According to PBE, PdCrO2 (space group C2/m) (-1.5% uniaxial strain along [010]) has a largest spin moment on one atom of 2.623 μB, an energy relative to the unstrained cell of 1.882 meV/atom and a uniaxial stress, positive in tension of -3.370 GPa. As measured, unstrained PdCrO2 (delafossite, R-3m) has an ordered moment of 2.2 μB (single crystal, for Cr, 2 K, single-crystal neutron diffraction).

According to PBE, TaV3O8 (space group Cmmm) (+1.6% biaxial strain in the (100) plane) has a largest spin moment on one atom of 1.329 μB.

At the r²SCAN level, CaGeV2O8 (space group C2/c) shows a largest spin moment on one atom of 0.000 μB.

At the r²SCAN level, CrFe2F9 (space group P-3m1) shows a largest spin moment on one atom of 4.270 μB.